Computed values

[PBEsol] HfCaSrGeO6 [F-43m, no. 216]: volumetric mass density = 6.566 g/cm^3, average nearest-neighbor distance = 2.075 angstrom, cell length a = 7.831 angstrom, average distance d_avg from Sr to the 12 nearest atoms = 2.770 angstrom, average distance d_avg from Ca to the 12 nearest atoms = 2.770 angstrom
[PBEsol] ZrRb2F6 [P-3m1, no. 164]: volumetric mass density = 4.056 g/cm^3, average nearest-neighbor distance = 2.203 angstrom, cell length a = 6.101 angstrom, cell length c = 4.778 angstrom, average distance d_avg from Rb to the 12 nearest atoms = 3.046 angstrom; vs lab value: a = 6.16, c = 4.82 Å (diffraction)
[PBE] Sr2Cu3NiAs4 [C222]: volumetric mass density = 6.303 g/cm^3, average nearest-neighbor distance = 2.608 angstrom, cell length a = 5.945 angstrom, length of lattice vector b = 10.79 angstrom, cell length c = 5.948 angstrom, average distance d_avg from Ni to the 4 nearest atoms = 2.424 angstrom
[PBE] pyrite-type TiO2 [Pa-3, no. 205]: volumetric mass density = 4.520 g/cm^3, average nearest-neighbor distance = 2.000 angstrom, cell length a = 4.896 angstrom, average distance d_avg from Ti to the 6 nearest atoms = 2.000 angstrom; vs lab value: TiO2 (tetragonal): density = 4.26 g/cm³ (colourless tetragonal form)
[LDA] Mg2Cu3Ag [R-3m]: volumetric mass density = 6.601 g/cm^3, average nearest-neighbor distance = 2.602 angstrom, cell length a = 4.877 angstrom, cell length c = 12.72 angstrom, average distance d_avg from Cu to the 6 nearest atoms = 2.474 angstrom, average distance d_avg from Ag to the 6 nearest atoms = 2.544 angstrom
[PBE] InGaAl8P10 [Pm]: volumetric mass density = 2.760 g/cm^3, average nearest-neighbor distance = 2.386 angstrom, cell length a = 6.796 angstrom, length of lattice vector b = 3.929 angstrom, cell length c = 16.16 angstrom, conventional unit cell angle β = 98.04 deg
[PBEsol] ZrO2 [Pca21, no. 29]: volumetric mass density = 6.070 g/cm^3, average nearest-neighbor distance = 2.068 angstrom, cell length a = 5.258 angstrom, length of lattice vector b = 5.054 angstrom, cell length c = 5.074 angstrom, average distance d_avg from Zr to the 7 nearest atoms = 2.156 angstrom; vs lab value: a = 5.26, b = 5.068, c = 5.077 Å (diffraction, on the paper's own axes); ZrO2 (phase not stated): density = 6.1 g/cm³ (ceramic, approximate value)
[PBE] RuTiCa2Ba2O8 [Amm2, no. 38]: volumetric mass density = 5.259 g/cm^3, average nearest-neighbor distance = 2.130 angstrom, cell length a = 5.611 angstrom, length of lattice vector b = 5.609 angstrom, cell length c = 12.68 angstrom, average distance d_avg from Ru to the 6 nearest atoms = 2.007 angstrom
[PBEsol] In2Al3As5 [Imm2]: volumetric mass density = 4.574 g/cm^3, average nearest-neighbor distance = 2.487 angstrom, cell length a = 4.129 angstrom, length of lattice vector b = 20.67 angstrom, cell length c = 5.830 angstrom, average distance d_avg from In to the 4 nearest atoms = 2.614 angstrom
[PBE+D3(BJ)] TaNbO3Se [P31m]: volumetric mass density = 7.797 g/cm^3, average nearest-neighbor distance = 2.151 angstrom, cell length a = 5.302 angstrom, cell length c = 10.52 angstrom, average distance d_avg from Ta to the 3 nearest atoms = 2.047 angstrom, average distance d_avg from Nb to the 3 nearest atoms = 2.134 angstrom
[PBE+D3(BJ)] AsI3 [R-3, no. 148] (remark: doubtful): volumetric mass density = 5.213 g/cm^3, cell length c = 20.02 angstrom; vs lab value: density = 4.702 g/cm³ (D0_5, trigonal), a = 7.208, c = 21.415 Å (rhombohedral molecular, 300 K, hexagonal setting, synchrotron powder XRD)
[PBEsol] AlGaO3 [Cm]: volumetric mass density = 4.804 g/cm^3, average nearest-neighbor distance = 1.827 angstrom, cell length a = 12.04 angstrom, length of lattice vector b = 2.984 angstrom, cell length c = 5.738 angstrom, conventional unit cell angle β = 103.9 deg